Computed values

SbF₃ (Ama2, no. 40); DFT (PBE); enthalpy of formation -2.3 eV atom⁻¹ [measured: formation enthalpy -899.4 kJ/mol]
Ba₂InSbSe₅ (Cmc2₁, no. 36); r2SCAN+rVV10, corrected for spin-orbit coupling; enthalpy of formation -1.4 eV atom⁻¹
aragonite-type SrCO₃; vdW-DF-cx; enthalpy of formation -2.4 eV atom⁻¹ [measured: formation enthalpy -1220.1 kJ/mol (298 K)]
C15 HfMo₂; MS2; enthalpy of formation -0.1 eV atom⁻¹ [measured: formation enthalpy -19.2 kJ/mol, or -0.06633 eV/atom (powder, high-temperature direct synthesis calorimetry)]
Ba₄B₁₁O₂₀F (Cmc2₁, no. 36); rVV10; enthalpy of formation -2.8 eV atom⁻¹
rock-salt BaSe; r2SCAN+D4; enthalpy of formation -2.4 eV atom⁻¹ [measured: formation enthalpy -89 kcal/mol (298.15 K)]
MgBr2 (P-3m1); BLYP (remark: it relaxed far from the starting structure); enthalpy of formation -1.6 eV atom⁻¹ [measured: formation enthalpy -524.2 kJ/mol, or -1.811 eV/atom (powder, 298 K, solution calorimetry)]
shcherbinaite (V₂O₅); DFT (PBE); enthalpy of formation -2.3 eV atom⁻¹ [measured: formation enthalpy -370.6 kcal/mol (298.15 K)]
B2 TmAu; SCAN; enthalpy of formation -1.1 eV atom⁻¹
ZrSeS (P3m1, no. 156); vdW-DF3-opt2; enthalpy of formation -1.5 eV atom⁻¹
SrMn2As2 (P-3m1); DFT (r2SCAN); enthalpy of formation -0.9 eV atom⁻¹
KCu₃S₂ (C2/m, no. 12); PBE0; enthalpy of formation -0.6 eV atom⁻¹
Th3P4-type La₃Te₄; r2SCANh; enthalpy of formation -1.9 eV atom⁻¹
211 MAX phase Ta₂AlC; optB86b-vdW; enthalpy of formation -0.6 eV atom⁻¹
hexagonal VSi₂; PET-OMat (a learned potential that was trained on PBE), at its own relaxed structure and not DFT's; enthalpy of formation -0.5 eV atom⁻¹ [measured: formation enthalpy -30 kcal/mol (298 K)]
tetragonal CsAuBr₃ perovskite; r2SCAN, corrected for spin-orbit coupling; enthalpy of formation -1.0 eV atom⁻¹